DFT results

Task: estimate the DFT-r2SCAN result for Al3GaLa2 in R-3m.
Answer: cell volume per atom 22.1 Å³ per atom

Q: What does r²SCAN+U give for Ti2FeCsO6 in Immm?
A: The cell volume per atom is 14.8 Å³ per atom.

Q: What does DFT-r2SCAN give for Ti2HfScN4 in P63/mmc?
A: The cell volume per atom is 10.4 Å³ per atom.

Task: estimate the r²SCAN+rVV10 result for BiLa4As3 in I4/mmm.
Answer: cell volume per atom 31.2 Å³ per atom

Q: What does DFT-r2SCAN give for Ti2Th2La2RbCsO12 in Pmma?
A: The cell volume per atom is 15.7 Å³ per atom.

Task: estimate the DFT-r2SCAN result for V2MnTl3KTeO12 in P1.
Answer: cell volume per atom 16.2 Å³ per atom

Q: What does DFT-r2SCAN give for Al2MgC2 in P3m1?
A: The cell volume per atom is 12.3 Å³ per atom.
When Al2MgC2 (P-3m1) is measured, the volume is 11.49 Å³/atom (298 K, diffraction).

Task: estimate the DFT-r2SCAN result for cubic dizirconium carbide in Fd-3m (spin-unpolarized).
Answer: cell volume per atom 17.5 Å³ per atom

Task: estimate the r²SCAN+rVV10 result for monoclinic barium carbonate.
Answer: cell volume per atom 15.3 Å³ per atom
In experiments on BaCO3 (Pnma), the volume is 15.19 Å³/atom (diffraction).

Q: What does DFT-r2SCAN give for Os6Y2Sr2NaSi6 in I4/mmm?
A: The cell volume per atom is 20.5 Å³ per atom.

Q: What does DFT-r2SCAN give for CuP15 in P21/c?
A: The cell volume per atom is 21.9 Å³ per atom.

Task: estimate the DFT-r2SCAN result for Y3Ge7 in Cmmm.
Answer: cell volume per atom 20.7 Å³ per atom

Q: What does DFT-HSE06 give for strontium indium oxide (SrIn2O4) in Pnma?
A: The cell volume per atom is 13.2 Å³ per atom.
As measured, it has a volume of 13.10 Å³/atom (diffraction).

Q: What does DFT-r2SCAN give for Sn2Li2Te3 in R-3m?
A: The cell volume per atom is 28.7 Å³ per atom.

Task: estimate the DFT-r2SCAN result for Mo16Ta2H3Te24 in P-1.
Answer: cell volume per atom 24.9 Å³ per atom

Task: estimate the r²SCAN+rVV10 result for Al3LiNaSbTe4 in Imm2.
Answer: cell volume per atom 31.1 Å³ per atom